Calculated properties

Task: estimate the DFT-r2SCAN result for Sc3Ga in Immm.
Answer: volume per atom 21.6 Å^3/atom

Q: What does DFT-r2SCAN give for Ca2FeNi3P4 in P-4m2?
A: The volume per atom is 14.6 Å^3/atom.

Task: estimate the DFT-r2SCAN result for BaLa2Pt9 in R-3m.
Answer: volume per atom 19.7 Å^3/atom

Q: What does DFT-r2SCAN give for La2Pt3CuSi4 in P-4m2?
A: The volume per atom is 18.1 Å^3/atom.

Task: estimate the DFT-r2SCAN result for SrRuZn3 in C2/m.
Answer: volume per atom 19.5 Å^3/atom

Task: estimate the r2SCAN+rVV10 result for C7H2BrCl2N in P21/c.
Answer: volume per atom 15.1 Å^3/atom

Q: What does DFT-r2SCAN give for La2Rh4GeSi3 in P-4m2?
A: The volume per atom is 17.8 Å^3/atom.

Task: estimate the r2SCAN+rVV10 result for CaYTe2 in R-3m.
Answer: volume per atom 30.1 Å^3/atom

Q: What does DFT-r2SCAN give for Mg3Rh2Ga3 in Cmcm?
A: The volume per atom is 16.5 Å^3/atom.

Task: estimate the DFT-r2SCAN result for TiTaSi in Fddd.
Answer: volume per atom 15.8 Å^3/atom

Q: What does DFT-r2SCAN give for CsAg3Cd4F12 in Im-3?
A: The volume per atom is 15.7 Å^3/atom.

Task: estimate the r2SCAN+rVV10 result for K3LaBi2Te6 in C2/m.
Answer: volume per atom 37.1 Å^3/atom

In experiments on BaSb2Se4 (P21/c), the volume is 29.31 Å³/atom (diffraction).
Q: What does r2SCAN+rVV10 give for BaSb2Se4 in Cc?
A: The volume per atom is 29.9 Å^3/atom.

Task: estimate the DFT-r2SCAN result for Y3RhSi2 in Pnma.
Answer: volume per atom 22.6 Å^3/atom

Q: What does r2SCAN+rVV10 give for LaI2Cl in Cmcm?
A: The volume per atom is 36.3 Å^3/atom.

Task: estimate the DFT-r2SCAN result for Ba2Si in Pnma.
Answer: volume per atom 38.6 Å^3/atom

Measurements on CrP3O9 (Cc) find a volume of 11.86 Å³/atom (293 K, diffraction).
Task: estimate the r2SCAN+U result for C-type CrP3O9.
Answer: volume per atom 11.9 Å^3/atom

Q: What does DFT-r2SCAN give for La2Rh2Ir3B4 in Fmmm?
A: The volume per atom is 14.4 Å^3/atom.

Task: estimate the r2SCAN+rVV10 result for Cs2CuI2Cl4 in I4/mmm.
Answer: volume per atom 32.1 Å^3/atom

Q: What does DFT-r2SCAN give for Sc2GaAl2 in P4/mbm?
A: The volume per atom is 19.1 Å^3/atom.

Task: estimate the r2SCAN+rVV10 result for TlCu2AsBr6 in R-3.
Answer: volume per atom 29.8 Å^3/atom

In the lab, ErIrSi (Pnma) shows a volume of 17.38 Å³/atom (diffraction).
Task: estimate the DFT-r2SCAN result for ErIrSi in Pnma.
Answer: volume per atom 17.4 Å^3/atom

Q: What does DFT-r2SCAN give for ScTiIn2 in P4/mmm?
A: The volume per atom is 20.8 Å^3/atom.

Q: What does DFT-r2SCAN give for RbTl2SbO4 in Cm?
A: The volume per atom is 22.5 Å^3/atom.